formula, space group, system, method, remark, result, expt.
cubic RhPt₃, "Pm3̄m, no. 221", -, rev-vdW-DF2, -, mean density of states in a window of roughly ±0.4 eV centred on E_F 1.622 states/eV per atom; alloy formation energy referenced to the Fm3̄m phases of platinum and rhodium -15.32 meV per atom, -
rock-salt MgS, Fm-3m, +2% uniaxial strain along [001], DFT-PBEsol, -, longitudinal sound speed in the polycrystalline material 7.385 km s⁻¹; polycrystalline transverse sound velocity 4.465 km s⁻¹; Debye temperature Θ_D from the average sound velocity 565.2 K, -
caesium silver antimony chloride double perovskite, "Fm3̄m, no. 225", -, HSE06@PBE, -, computed minimum direct band gap 3.325 eV, -
hcp yttrium, -, at 1.5 gigapascals, BLYP, -, "mean density of states in a window of roughly ±0.2 eV centred on E_F 1.935 states/eV per atom; ⟨v_F⟩ 2.619 10⁵ m/s; directionally averaged bare plasma frequency 4.388 eV; free-carrier plasma energy in the ab plane 3.715 eV; Drude ħω_p (c-axis component) 5.493 eV; bulk resistivity × MFP, directional mean 9.026 10⁻¹⁶ Ω m²", -
ZnSiN2, R-3m, -, SevenNet-l3i5 (machine-learned potential), -, enthalpy of formation -0.34 eV atom⁻¹, -
zinc-blende gallium monophosphide, "F4̄3m, no. 216", "(001) biaxial strain, ε = +2.4%", SCAN, -, volume 20.8 Å3/atom, unstrained GaP (F-43m): volume = 20.24 Å³/atom (diffraction)
rock-salt scandium(III) nitride, "Fm3̄m, no. 225", -, DFT-r2SCAN, -, computed energy gap 0.29 eV, band gap = 0.9 eV
tetragonal ordered ZnS₀.₅Se₀.₅, "P4̄m2, no. 115", "ε_biax = -3% in the (001) plane, all other strains zero", r²SCANh, -, computed energy gap 3.10 eV, -
tetragonal ordered Ga₀.₅Al₀.₅As, "P4̄m2, no. 115", -, DFT-PBEsol, without LO-TO splitting, maximum zone-center phonon frequency (no LO-TO splitting) 383 cm-1, -
TiVCN, P3m1, -, DFT-r2SCAN, -, intrinsic resistivity at 300 K 28.8 uOhm cm, -
kotulskite (PdTe), P63/mmc, -, DFT-PBEsol, -, lowest q = 0 optical phonon frequency ν_opt (minus sign if imaginary) 77.98 cm-1; basal-plane ρ_e-ph at room temperature 25.25 uOhm cm; phonon-limited resistivity along the c axis at room temperature 16.84 uOhm cm; electron-phonon coupling constant λ 0.640; electron mean free path (EMFP) at room temperature 5.598 nm, "resistivity = 61.7 μΩ cm (NiAs-type hexagonal, single crystal, 300 K, four-probe resistivity), electron–phonon coupling constant = 0.7 (polycrystal, by McMillan's formula, McMillan formula from Tc and a Debye temperature of 200 K)"
BN, P-6m2, "-3% biaxial strain in the (0001) plane, other dimensions held", GFN1-xTB (tight binding), -, strain energy per atom 61.33 meV per atom; mean in-plane stress σ_∥ (positive = tensile) -38.21 GPa, -
cubic Mg₄Tl₃Ag, "Im3̄m, no. 229", -, PET-OMAD-S (machine-learned potential), -, G_H 12.17 GPa; E_VRH 33.49 GPa; highest Γ-point phonon frequency of the simulation cell 209.7 cm-1; MgTl–MgAg mixing energy (Pm3̄m endmembers as reference) 43.56 meV per atom; Poisson's ratio (Voigt–Reuss–Hill average) 0.376, -
tetragonal TiTaVC₃, "I4mm, no. 107", -, DFT-PBEsol, -, bulk modulus B 308 GPa, -
famatinite Cu₃SbS₄, "I4̄2m, no. 121", -, DFT-PBEsol, -, volume 18.9 Å3/atom, volume = 19.49 Å³/atom (diffraction)
hexagonal niobium monophosphide, "P6̄m2, no. 187", -, DFT-r2SCAN, without LO-TO splitting, maximum zone-center phonon frequency (no LO-TO splitting) 366 cm-1, "NbP (I41md): highest zone-centre phonon = 391 cm⁻¹ (single crystal, Raman at room temperature)"
tetragonal Ti₂IrAl, "P4/mmm, no. 123", -, DFT-r2SCAN, -, mean density of states in a window of roughly ±0.2 eV centred on E_F 0.892 states/eV per atom; ⟨v_F⟩ 3.382 10⁵ m/s, -
α-Ta2C, P-3m1, -3.6% biaxial strain in the (0001) plane, DFT-PBEsol, -, c-axis resistivity–mean free path product 23.72 10⁻¹⁶ Ω m²; strain energy per atom 69.42 meV per atom; mean in-plane stress σ_∥ (positive = tensile) -23.99 GPa, -
CuAl2-type CuIn2, I4/mcm, -, DFT-PBEsol, -, lowest q = 0 optical phonon frequency ν_opt (minus sign if imaginary) 72.63 cm-1; basal-plane ρ_e-ph at room temperature 6.235 uOhm cm; phonon-limited resistivity along the c axis at room temperature 5.851 uOhm cm; electron-phonon coupling constant λ 0.442; electron mean free path (EMFP) at room temperature 14.42 nm, -
orthorhombic CaSTe₄, "Cmcm, no. 63", -, MACE-MPA-0 (machine-learned potential), -, lowest q = 0 optical phonon frequency ν_opt (minus sign if imaginary) -35.92 cm-1, -
HfSiC2, P3m1, -, SevenNet-0 (machine-learned potential), -, bulk modulus B 196 GPa, -
cubic YAuPb, "F4̄3m, no. 216", -, DFT-PBEsol, -, Poisson's ratio (Voigt–Reuss–Hill average) 0.298; longitudinal sound speed in the polycrystalline material 3.514 km s⁻¹; polycrystalline transverse sound velocity 1.884 km s⁻¹; Debye temperature Θ_D from the average sound velocity 212.9 K, -
face-centered cubic iridium, -, "(001) biaxial strain, ε = +1.5%", DFT-r2SCAN, -, basal-plane ρλ 3.709 10⁻¹⁶ Ω m²; c-axis resistivity–mean free path product 3.947 10⁻¹⁶ Ω m²; strain energy per atom 12.62 meV per atom; mean in-plane stress σ_∥ (positive = tensile) 9.348 GPa, -
B2 PdCu, -, -, optB86b-vdW, -, volume 13.3 Å3/atom, volume = 13.34 Å³/atom (diffraction)